r²SCAN gives U3P2S4 (space group Pmmn, no. 59) (remark: the magnetic order is undecided) a net spin moment of 0.86 μB/atom.
r²SCAN predicts that Tl3POS3 (space group P-1, no. 2) has an enthalpy of formation of -0.78 eV per atom.
r²SCAN gives Rb2Ta4O11 (space group C2/m, no. 12) an enthalpy of formation of -2.87 eV per atom.
r²SCAN predicts that Ta6SiC2 (space group I4/mcm) has a cell volume per atom of 14.8 Å³ per atom.
r²SCAN+rVV10 predicts that Hf3Zr2CoSb3 (space group P63/mcm, no. 193) has a cell volume per atom of 20.1 Å³ per atom.
DD-r²SCANH with spin-orbit coupling gives zinc-blende GaAs a theoretical VBM–CBM gap of 1.26 eV. Experiment gives it a band gap of 1.43 eV (zincblende).
rev-vdW-DF2 gives PdI2Br2 (space group P2/c) a cell volume per atom of 29.8 Å³ per atom.
r²SCAN predicts that alpha-Li2O has a net spin moment of 0.00 μB/atom.
r²SCAN gives SrRhAl4Si2 (space group P4/mmm, no. 123) (no spin) a calculated density of 4.01 g/cc, a cohesive energy (E_coh) of 4.45 eV per atom and a total DOS at the Fermi energy of 0.20 per eV per atom.
PBE gives GdLu3S6 (space group P21/m) a cell volume per atom of 22.4 Å³ per atom. As measured, it has a volume of 22.55 Å³/atom (diffraction).
HSEsol predicts that Ba2CdAs2 (space group Cmc21, no. 36) has a theoretical minimum direct band gap of 1.02 eV, a calculated density of 5.64 g/cc and an energy above the convex hull of competing phases of -75 meV per atom.
r²SCAN predicts that SrIr2Ge (space group R-3m, no. 166) has a calculated density of 12.27 g/cc, a cohesive energy (E_coh) of 5.48 eV per atom and a total DOS at the Fermi energy of 0.44 per eV per atom.
HSE06 predicts that ThHfTe5 (space group P21/m, no. 11) has a theoretical VBM–CBM gap of 0.95 eV.
HSE06 gives KYBe4N4 (space group I4/mcm, no. 140) a theoretical VBM–CBM gap of 3.17 eV.
r²SCAN+U gives Rb7Mn4F18 (space group R3m, no. 160) an enthalpy of formation of -2.95 eV per atom.
r²SCAN gives K3Li2Be6F17 (space group R3, no. 146) a net spin moment of 0.00 μB/atom.
r²SCAN+rVV10 predicts that CuI2Cl (space group Cm, no. 8) has a calculated density of 4.80 g/cc, an energy above the convex hull of competing phases of 167 meV per atom and a cohesive energy (E_coh) of 2.29 eV per atom.
r²SCAN+rVV10 predicts that Na2Cd(SO4)2·2H2O (space group P21/c, no. 14) has a theoretical VBM–CBM gap of 4.97 eV.
r²SCAN gives Y3RhAl5 (space group P-62m) a net spin moment of 0.00 μB/atom.
HSE06 gives ZnHf(BO3)2 (space group R-3, no. 148) a net spin moment of 0.00 μB/atom.
r²SCAN+rVV10 gives RbK2AuSi4 (space group Pmmn, no. 59) a net spin moment of 0.00 μB/atom.
PBE gives Co2MnS4 (space group Fd-3m, no. 227) a calculated density of 4.54 g/cc, an energy above the convex hull of competing phases of 26 meV per atom and a cohesive energy (E_coh) of 4.23 eV per atom.
HSE06 gives Zn2P2S6 (space group C2, no. 5) a theoretical VBM–CBM gap of 3.46 eV. As measured, Zn2P2S6 (C2/m) has an optical gap of 3.4 eV.
r²SCAN+rVV10 predicts that Na3TlBr4 (space group R-3m, no. 166) has a net spin moment of 0.00 μB/atom.